Simulation summary

[HSEsol] GeScSbSe4, ultrathin sheet, bilayer, 180° twist, Se on top of Se (remark: doubtful: the gap is so narrow that the bands may be crossed or inverted): theoretical band-gap energy = 0.1 eV
[DFT (PBEsol)] CsSnIClBr (Pmmm, #47), SL with (m, n) = (1, 1) (remark: doubtful: the gap is so narrow that the bands may be crossed or inverted): theoretical band-gap energy = 0.1 eV
[DFT-LDA] GeBi2Te4, ultrathin sheet, parallel-stacked bilayer, Te on top of Bi: theoretical band-gap energy = 0.7 eV
[revPBE] HfGeSi (F222, #22): theoretical band-gap energy = 0.0 eV
[HSE06@PBE] Al2LaYO6 (R32, #155), SL with (m, n) = (1, 1): theoretical band-gap energy = 6.7 eV
[HSE03] Si2CSn (Pmn21): theoretical band-gap energy = 0.7 eV
[DFT (PBEsol)] In3GaAs2P2 (R3m), 1 + 1 superlattice (remark: doubtful: the gap is so narrow that the bands may be crossed or inverted): theoretical band-gap energy = 0.0 eV
[GW (G0W0@PBE)] InGa2AlAs4 (Pm): theoretical band-gap energy = 1.0 eV
[WC] WSSe, sheet: theoretical band-gap energy = 1.8 eV
[HSE06@PBE] CuAu-ordered Ga2AsP, SL with (m, n) = (1, 1): theoretical band-gap energy = 1.9 eV; vs measured: GaP0.5As0.5 (alloy, F-43m): band gap 2.05 eV
[SCAN] TaMoS4 (P-6m2, #187): theoretical band-gap energy = 0.0 eV
[HSE06 hybrid DFT] Al2AsPS4Se4 (P2, #3), SL with (m, n) = (1, 1): theoretical band-gap energy = 2.2 eV
[WC] CuPt-ordered In2AsSb: theoretical band-gap energy = 0.0 eV; vs measured: InAs0.50Sb0.50 (alloy, zinc blende, F-43m): band gap 0.11 eV (film, 5 K, magneto-infrared transmission)
[HSE06 hybrid DFT] Ga2SeS, ultrathin sheet: theoretical band-gap energy = 3.2 eV
[AM05] Ta2HfNbV2C4 (Pc, #7), SL with (m, n) = (2, 2): theoretical band-gap energy = 0.0 eV
[PBE+D3] Ge2P2Te, sheet, two layers, turned 180°, P over P: theoretical band-gap energy = 0.0 eV
[HSE06@PBE] BiSbSeTe2, ultrathin sheet, bilayer, 180° twist, Te on top of Se: theoretical band-gap energy = 0.7 eV
[LDA (VWN)] MnSSe (P2/m): theoretical band-gap energy = 0.0 eV
[LAK] Mo2TeSSe2 (R3m, #160), SL with (m, n) = (1, 1): theoretical band-gap energy = 0.4 eV
[DFT-LDA] half-Heusler LuPtBi (F-43m, #216): theoretical band-gap energy = 0.0 eV
[DFT-LDA] ScSbTe3, ultrathin sheet: theoretical band-gap energy = 1.1 eV
[r2SCAN meta-GGA] BST 50/50 (BaSrTi2O6) (P4/mmm, #123), SL with (m, n) = (1, 1): theoretical band-gap energy = 2.2 eV; vs measured: Ba0.5Sr0.5TiO3 (alloy, Pm-3m): optical gap 3.96 eV (film)
[DFT-LDA] chromium diselenide (CrSe2), ultrathin sheet, parallel-stacked bilayer, Se on top of Cr: theoretical band-gap energy = 0.0 eV
[MS2] Mg2AuAgZn2 (P-6m2, #187): theoretical band-gap energy = 0.0 eV
[r2SCAN meta-GGA] TiNbSiGe (Pmm2, #25): theoretical band-gap energy = 0.0 eV
[DFT-LDA] Ru4Ir2CoNi (Pmmn), 2 + 2 superlattice: theoretical band-gap energy = 0.0 eV
[mBJ] Cd3ZnS2Se2 (Pm, #6): theoretical band-gap energy = 2.2 eV
[HSE06@PBE] WMoSe2Te2 (P3m1, #156): theoretical band-gap energy = 1.1 eV
[DFT (PBE)] anti-rutile dititanium nitride: theoretical band-gap energy = 0.0 eV
[r2SCAN meta-GGA] Rh2SiGe (P21/c), 2 + 2 superlattice: theoretical band-gap energy = 0.0 eV
[HSE06+D3(BJ)] Bi2S3, sheet, two layers, turned 180°, S over S: theoretical band-gap energy = 1.6 eV
[DFT (PBEsol)] Ga4PAsSb2 (Cm, #8): theoretical band-gap energy = 0.0 eV